Calculated properties

| formula | symmetry | case | experiment | functional | remark | top zone-centre optical mode [cm⁻¹] |
|---|---|---|---|---|---|---|
| MoIn2SbO8 | Cmmm | - | - | SevenNet-0 (machine-learned potential) | not the ground state; without LO-TO splitting | 748 |
| As$_{2}$BiY$_{3}$ | P$\bar{3}$m1, no. 164 | +1.6% (0001) biaxial strain, out-of-plane dimension fixed | - | HSE06 | without LO-TO splitting | 201 |
| B11 AuTi | - | under uniaxial strain of +1.6% in the [001] direction | - | PET-OMat-S (machine-learned potential) | without LO-TO splitting | 274 |
| Mo$_{6}$Ta | R$\bar{3}$m, no. 166 | +2% equibiaxial strain in (0001) | - | MACE-MPA-0 (machine-learned potential) | without LO-TO splitting | 225 |
| OPb$_{5}$Sb$_{2}$Te | P4/mmm, no. 123 | - | - | HSE06 | without LO-TO splitting | 156 |
| Ti | P6/mmm, no. 191 | under uniaxial strain of +2.4% in the [1$\bar{1}$00] direction | - | SG4 | without LO-TO splitting | 225 |
| C$_{3}$IN | P2$_{1}$/m, no. 11 | at 1.5 GPa | - | LDA | without LO-TO splitting | 2281 |
| CaSr$_{2}$Zn | P4mm, no. 99 | - | - | PBEsol | without LO-TO splitting | 156 |
| In$_{2}$Ru | Fddd, no. 70 | - | - | PET-OMAD-S (machine-learned potential) | without LO-TO splitting | 223 |
| AlCo$_{2}$Ti | P4/mmm, no. 123 | - | - | r²SCAN | without LO-TO splitting | 365 |
| WGaAl2 | I4/mmm | - | - | MACE-MPA-0 (machine-learned potential) | without LO-TO splitting | 299 |
| HfTaPd10 | C2/m | - | - | r²SCAN | without LO-TO splitting | 220 |
| InGa3Al2N6 | Cm | - | - | r²SCAN | without LO-TO splitting | 763 |
| NbP4 | C2/c | - | - | PBEsol | without LO-TO splitting | 490 |
| Ag$_{2}$CaS$_{2}$ | P$\bar{3}$m1, no. 164 | - | - | r²SCAN | without LO-TO splitting | 259 |
| AsBiLu$_{4}$PSb | P2/m, no. 10 | - | - | PBEsol | without LO-TO splitting | 270 |
| LaO$_{6}$PbSrTa | Cm, no. 8 | - | - | SevenNet-0 (machine-learned potential) | without LO-TO splitting | 724 |
| epsilon-InSe | P$\bar{6}$m2, no. 187 | - | highest zone-centre phonon = 226 cm⁻¹ (Raman scattering) | r2SCAN+D3(BJ) | without LO-TO splitting | 229 |
| Ag$_{2}$HgI$_{4}$ | P$\bar{4}$2m, no. 111 | - | - | PBEsol | without LO-TO splitting | 125 |
| CuPt | Pm$\bar{3}$m, no. 221 | - | - | r²SCAN | without LO-TO splitting | 212 |
| F$_{6}$SrV | R$\bar{3}$m, no. 166 | - | - | r²SCAN | without LO-TO splitting | 641 |
| N | P6$_{3}$/mmc, no. 194 | - | N2 (Pa-3): highest zone-centre phonon = 2328 cm⁻¹ (Raman) | BEEF-vdW | without LO-TO splitting | 2429 |
| IrCoCuAl | F-43m | - | - | HISS | without LO-TO splitting | 315 |
| Ni$_{6}$TaV | Cmmm, no. 65 | under uniaxial strain of +3% in the [100] direction | - | HSE06 | without LO-TO splitting | 289 |
| SnYZr | P4/nmm, no. 129 | same cell size and shape as YZrBi | - | HSE06 | without LO-TO splitting | 225 |
| CdS$_{3}$Se$_{2}$Zn$_{4}$ | I4mm, no. 107 | - | - | PBEsol | without LO-TO splitting | 315 |
| C$_{2}$Mg | C2/m, no. 12 | - | - | PBEsol | without LO-TO splitting | 1895 |
| SeO2 | Aea2 | - | - | r2SCAN+D3(BJ) | without LO-TO splitting | 928 |
| Zr2S4Br3Cl | P1 | - | - | HSE06+D3(BJ) | without LO-TO splitting | 577 |
| FePd$_{5}$ | P$\bar{6}$2m, no. 189 | - | - | EAM (force field) | without LO-TO splitting | 216 |
| L12 Ni3Ge | Pm-3m | -1.5% biaxial strain in the (111) plane | - | PBEsol | without LO-TO splitting | 319 |
| L12 Ni$_{3}$Sn | Pm$\bar{3}$m, no. 221 | under uniaxial strain of -0.8% in the [001] direction | - | PET-OMAD-S (machine-learned potential) | without LO-TO splitting | 261 |